Calculated properties

Heusler TaCo₂Al, -2.25% uniaxial strain parallel to [110] by DFT (PBEsol) → net moment 0.48 μB per atom [observed: unstrained TaCo2Al (L2_1, Fm-3m): saturation moment per atom 0.375 μB]
TlMgInCl₆ (P312, #149) by r²SCAN+SOC → volume 29.2 Å³ per atom
Sc₄C₂SbAs (P-6m2, #187) by MS-PBEl → volume 17.4 Å³ per atom
ordered Cd₀.₅Zn₀.₅Sn₀.₅Ge₀.₅O₂ (Pm, #6) by r2SCAN meta-GGA → calculated smallest direct gap 1.372 eV
ordered BaEuIn₀.₅Ga₁.₅Al₂ (I4mm, #107) by PET-OMat-S (machine-learned potential) → volume 27.5 Å³ per atom
Ti₃Mn (Immm, #71) by HSE06 hybrid DFT → density of states within about 0.2 eV of the Fermi level 0.445 states/eV per atom, mean Fermi velocity 4.221 10⁵ m/s
TaRhCu₂ (I-4m2, #119) by DFT (PBEsol) → density of states within about 0.2 eV of the Fermi level 0.568 states/eV per atom, mean Fermi velocity 2.163 10⁵ m/s, shear modulus (Hill average) 60.04 GPa, Young's modulus (Hill average) 165.5 GPa, elastic constant C11 255.3 GPa, elastic constant C12 233.0 GPa
Hf₂ZrGa₃ (Cmmm, #65), (001)-plane biaxial strain: +2.25%, cell clamped out of plane by rMS-RPBEl → calculated band gap 0.00 eV
Ba₅In (P4/mmm, #123), +1.2% (100) biaxial strain by HSE12 → lowest optical phonon at the zone centre (negative if imaginary) 20.41 cm⁻¹
Ba4MgS5 (R-3m) by DFT (PBEsol) → lowest optical phonon at the zone centre (negative if imaginary) 45.44 cm⁻¹, mean electronic relative permittivity 5.368, long-wavelength refractive index (mean over directions) 2.317, birefringence (extraordinary less ordinary index) 0.006
ZnMoN₂ (P6₃/mmc, #194) by WC (remark: doubtful: it includes the strain energy of another functional's geometry) → energy of formation -0.39 eV per atom
RuPt₂Au (P4/mmm, #123) by DFT (PBEsol) → elastic Debye temperature 291.5 K
Rh2Ni2Mg3In (Fmmm), +3% biaxial strain in the (100) plane by DFT-LDA → volume 14.5 Å³ per atom
InGa₅AlP₇ (R3m, #160) by HSE06 hybrid DFT → calculated band gap 2.00 eV
CaAuSi (P4/nmm) by MACE-MPA-0 (machine-learned potential) (remark: without LO-TO splitting) → top optical phonon 247 cm⁻¹
AlN (F-43m, #216), -0.75% uniaxial strain parallel to [111] by PET-OMat-S (machine-learned potential) → volume 10.6 Å³ per atom [observed: unstrained AlN (P63mc): volume 10.43 Å³/atom (diffraction)]